Hf3N4 (Fd-3m) by optB88-vdW => mean atomic volume 13 A^3/atom; vs measured: Hf3N4 (I-43d): volume 10.75 Å³/atom (diffraction)
cubic VN by GFN1-xTB (tight binding) => mean atomic volume 8 A^3/atom; vs measured: volume 8.82 Å³/atom (293 K, diffraction)
rutile SnO2 (P42/mnm) by HSE06@PBE => computed VBM–CBM gap 2.7 eV; vs measured: band gap 3.7 eV (rutile, 0 K)
RuCoSi4 (R-3m) by PBEsol => a 3.730 Å, unit cell dimension c 20.33 Å, crystal density 5.538 g/cm3, average nearest-neighbour interatomic distance 2.303 Å
Fe2Co2N (P4/mmm), P = 10 GPa by PBE => total magnetic moment per atom 1.5 μ_B/atom
NbAl12 (Im-3) by PBE => computed VBM–CBM gap 0.0 eV
body-centered cubic Ba by PBE => elastic constant C44 10.39 GPa, Poisson's ratio (Voigt–Reuss–Hill average) 0.234, longitudinal wave velocity of the polycrystalline aggregate 2.143 km s⁻¹, polycrystalline transverse sound velocity 1.263 km s⁻¹, Debye temperature from elastic constants 104.4 K; vs measured: C44 9.5 GPa (single crystal), Poisson's ratio 0.28 (bcc, polycrystal, derived from measured elastic moduli), longitudinal speed of sound 2080 m/s, or 2.08 km/s (295 K), transverse speed of sound 1.28 km/s, Debye temperature 111 K (calorimetric, low-temperature limit)
wurtzite CuCl (P63mc) by PBE => mean atomic volume 20 A^3/atom; vs measured: volume 21.25 Å³/atom (diffraction)